HfS3 (space group P21/m) (+1% uniaxial strain along [100]) was studied in HSE06+D3, where its calculated band gap equals 1.91 eV. When unstrained HfS3 (ZrSe3 type, P21/m) is measured, the optical gap is 2.8 eV (optical absorption).

Within PBEsol, IrGa₂ (space group No. 71) is found to have a resistivity at 300 K of 27.7 μΩ cm.

Within r2SCAN+rVV10, PbSnS₂ (space group No. 38) (remark: without LO-TO splitting) is found to have a top optical phonon of 270 cm⁻¹.

Within r²SCAN, NiCu2Zn3 (space group P4/mmm) is found to have a resistivity from phonons at 300 K (in the basal plane) of 5.818 μΩ cm, a resistivity from phonons at 300 K (along c) of 4.291 μΩ cm, an electron-phonon coupling constant λ of 0.226 and an electrons' mean free path at 300 K of 18.13 nm.

Within MACE-MPA-0 (machine-learned potential), Ca₃Pd₆Sn₂Pb (space group No. 12) is found to have a bulk modulus of 34 GPa.

Within MS1, ScHfAl₄ (space group No. 216) is found to have an energy of formation of -0.46 eV per atom.

SnGe₅C₂ (space group No. 35) was studied in r²SCAN, where its lowest optical phonon at the zone centre (negative if imaginary) equals 87.76 cm⁻¹.

Within MS2, lutetium (space group No. 194) (biaxial ε_∥ = +2%, (112̄0) plane) is found to have a density of states within about 0.2 eV of the Fermi level of 1.742 states/eV per atom, a mean Fermi velocity of 2.847 10⁵ m/s, an energy relative to the unstrained cell of 5.584 meV/atom and a mean in-plane stress, positive in tension of 2.393 GPa.

Within r2SCAN0, Al₄PAs₂Sb (space group No. 115) is found to have a calculated band gap of 2.48 eV.

ScGaAl₂N₄ (space group No. 160) ((0001) biaxial strain, ε_∥ = +2.25%, ε_⊥ = 0) was studied in HSE06, where its calculated smallest direct gap equals 3.622 eV.

BaScMg (space group No. 74) was studied in LAK, where its volume equals 36.2 Å³ per atom.

Within HSE06, Co2LiSn (space group Fm-3m) is found to have a mean Fermi velocity of 7.618 10⁵ m/s, a Poisson's ratio (Hill average) of 0.245, a longitudinal speed of sound in a polycrystal of 5.669 km/s, a transverse speed of sound in a polycrystal of 3.296 km/s and an elastic Debye temperature of 469.0 K.

Ag₂GeS₃ (space group No. 9) (biaxial ε_∥ = -1%, (010) plane) was studied in PBEsol, where its volume equals 21.3 Å³ per atom. As measured, unstrained Ag2GeS3 (Cmc21) has a volume of 22.06 Å³/atom (diffraction).

Within TASK, CdN₂F₂ (space group No. 12) is found to have a calculated band gap of 6.45 eV.

Within PBEsol, fcc iridium (biaxial ε_∥ = -1.6%, (111) plane) is found to have a volume of 13.7 Å³ per atom. Experiment gives unstrained Ir (Fm-3m) a volume of 14.15 Å³/atom (diffraction).

Within HSE06, Ir₂Cu (space group No. 139) is found to have a density of states within about 0.2 eV of the Fermi level of 0.553 states/eV per atom and a mean Fermi velocity of 5.110 10⁵ m/s.